Computed values

We ran PBE on Ga3Al2InN3P3 in #157 (biaxially strained by +3% in the (11-20) plane) and found that its a-axis length is 6.287 angstrom, its lattice parameter c is 6.097 angstrom, its density is 4.185 g/cm^3, its average nearest-neighbor distance ⟨dNN⟩ is 2.109 angstrom, its d_min(N–first shell) is 1.987 angstrom and its longest N–X distance (X = first-shell neighbor) is 2.047 angstrom.
We ran PBEsol on CoPdCu in P-3m1 (-0.75% biaxial strain in the (0001) plane) and found that its a-axis length is 2.591 angstrom, its lattice parameter c is 12.61 angstrom, its density is 10.37 g/cm^3, its average nearest-neighbor distance ⟨dNN⟩ is 2.546 angstrom, its d_min(Cu–first shell) is 2.500 angstrom and its longest Cu–X distance (X = first-shell neighbor) is 2.640 angstrom.
We ran PBEsol on Cr6Cu2CN in Fm-3m and found that its a-axis length is 7.516 angstrom, its density is 7.276 g/cm^3, its average nearest-neighbor distance ⟨dNN⟩ is 2.029 angstrom, its d_min(Cr–first shell) is 1.870 angstrom and its longest Cr–X distance (X = first-shell neighbor) is 1.888 angstrom.
When hexagonal lutetium disilicide (biaxially strained by +1.5% in the (0001) plane) is calculated with PBE, the a-axis length is 4.158 angstrom, the lattice parameter c is 3.742 angstrom, the density is 6.851 g/cm^3, the average nearest-neighbor distance ⟨dNN⟩ is 2.615 angstrom, the d_min(Lu–first shell) is 3.043 angstrom and the longest Lu–X distance (X = first-shell neighbor) is 3.043 angstrom. As measured, unstrained LuSi2 (AlB2 type, P6/mmm) has a = 3.745, c = 4.05 Å. As measured, unstrained LuSi2 (phase not stated) has a density of 7.8 g/cm³ (X-ray).
We ran PBEsol on Cd4SeTe3 in #1 (Cm ordering, 42% unlike pairs) and found that its a-axis length is 4.519 angstrom, its b is 7.818 angstrom, its lattice parameter c is 8.666 angstrom, its density is 5.790 g/cm^3 and its average nearest-neighbor distance ⟨dNN⟩ is 2.728 angstrom.
When Li4SrSe2I2 in #123 is calculated with PBEsol, the a-axis length is 4.686 angstrom, the lattice parameter c is 11.26 angstrom, the density is 3.541 g/cm^3 and the average nearest-neighbor distance ⟨dNN⟩ is 2.679 angstrom.
When TiBiFe2O6 in #146 (biaxially strained by +4.5% in the (0001) plane) is calculated with PBEsol, the a-axis length is 5.507 angstrom, the lattice parameter c is 13.27 angstrom, the density is 6.639 g/cm^3, the average nearest-neighbor distance ⟨dNN⟩ is 2.022 angstrom, the d_min(Bi–first shell) is 2.315 angstrom and the longest Bi–X distance (X = first-shell neighbor) is 2.469 angstrom.
We ran PBE on Na3ScI6 in Fm-3m and found that its a-axis length is 11.94 angstrom, its density is 3.420 g/cm^3, its average nearest-neighbor distance ⟨dNN⟩ is 3.166 angstrom, its d_min(Na–first shell) is 3.092 angstrom and its longest Na–X distance (X = first-shell neighbor) is 4.221 angstrom.
We ran r2SCAN on SrCa3Zn2N4 in #38 and found that its a-axis length is 5.173 angstrom, its b is 5.181 angstrom, its lattice parameter c is 12.62 angstrom, its density is 3.877 g/cm^3 and its average nearest-neighbor distance ⟨dNN⟩ is 2.070 angstrom.
We ran PBE on Ti2Si3C5 in #156 (uniaxial strain ∥ [1-100]: +0.8%) and found that its a-axis length is 3.198 angstrom, its lattice parameter c is 13.16 angstrom, its density is 3.435 g/cm^3, its average nearest-neighbor distance ⟨dNN⟩ is 1.932 angstrom, its d_min(C–first shell) is 1.868 angstrom and its longest C–X distance (X = first-shell neighbor) is 2.101 angstrom.
We ran PBE on PtNi3Ti2Si2 in #6 (uniaxial strain ∥ [001]: +2.4%) and found that its a-axis length is 4.695 angstrom, its b is 4.040 angstrom, its lattice parameter c is 5.638 angstrom, its density is 8.179 g/cm^3, its average nearest-neighbor distance ⟨dNN⟩ is 2.445 angstrom and its d_min(Pt–first shell) is 2.440 angstrom.
We ran PBE on Li2PbMgP2O8 in #147 (uniaxial strain ∥ [11-20]: +0.8%) and found that its a-axis length is 5.059 angstrom, its lattice parameter c is 7.049 angstrom, its density is 4.603 g/cm^3, its average nearest-neighbor distance ⟨dNN⟩ is 1.744 angstrom, its d_min(Mg–first shell) is 2.114 angstrom and its longest Mg–X distance (X = first-shell neighbor) is 2.132 angstrom.
We ran PBE on SiSn in #160 and found that its a-axis length is 4.249 angstrom, its lattice parameter c is 53.22 angstrom, its density is 4.394 g/cm^3, its average nearest-neighbor distance ⟨dNN⟩ is 2.577 angstrom and its shortest Sn–X distance (X any atom) is 2.603 angstrom.
When IrRhCu6 in #187 (biaxially strained by +0.8% in the (0001) plane) is calculated with PBEsol, the a-axis length is 5.207 angstrom, the lattice parameter c is 4.155 angstrom, the density is 11.51 g/cm^3, the average nearest-neighbor distance ⟨dNN⟩ is 2.559 angstrom, the d_min(Cu–first shell) is 2.554 angstrom and the longest Cu–X distance (X = first-shell neighbor) is 2.642 angstrom.
We ran PBEsol on K2Sb2Al2O7 in P-3m1 and found that its a-axis length is 5.656 angstrom, its lattice parameter c is 8.070 angstrom, its density is 3.622 g/cm^3, its average nearest-neighbor distance ⟨dNN⟩ is 1.962 angstrom, its d_min(K–first shell) is 2.891 angstrom and its longest K–X distance (X = first-shell neighbor) is 2.981 angstrom. Experiment gives it a = 5.633, c = 8.045 Å (293 K, diffraction).
We ran PBEsol on rubidium tellurite in #12 (biaxially strained by -2% in the (010) plane) and found that its a-axis length is 11.39 angstrom, its b is 6.537 angstrom, its lattice parameter c is 7.305 angstrom, its density is 4.256 g/cm^3, its average nearest-neighbor distance ⟨dNN⟩ is 2.204 angstrom and its d_min(O–first shell) is 1.865 angstrom.